Compound & Symmetry & System & Theory & Remark & Calculated energy band gap [eV] & expt. \\
\hline
(110)-oriented HfFePtAl surface & F-43m, cubic & 6.6 Å film & HSE & - & 0.00 & - \\
ScIrGa & Pnma, orthorhombic & - & HISS & - & 0.00 & - \\
(010)-oriented Ta₂NbW₃ surface & Cmmm, orthorhombic & 20.4 Å film & HSE12 & - & 0.00 & - \\
(110)-oriented WRh surface & P4/mmm, tetragonal & 5.8 Å film & r2SCAN+rVV10 & - & 0.00 & bulk WRh (phase not stated): band gap 0 eV (a metal, no gap) \\
(001)-oriented PdPS surface & P2₁3, cubic & 11.6 Å film & DFT-LDA & doubtful: the gap is so narrow that the bands may be crossed or inverted & 0.03 & bulk PdPS (Pbcn): band gap 1.45 eV \\
(010)-oriented La₂NiTiO₆ surface & P2₁/c, monoclinic & 11.1 Å film & GGA-PBEsol & - & 0.69 & - \\
CsVS3 & - & (100) film, about 10 Å thick (on the ordered crystal's own axes) & MS1 & - & 0.00 & - \\
(100)-oriented orthorhombic AgInSe₂ surface & - & 7.3 Å film & rMS-RPBEl & - & 1.36 & bulk AgInSe2 (chalcopyrite, I-42d): band gap 1.24 eV \\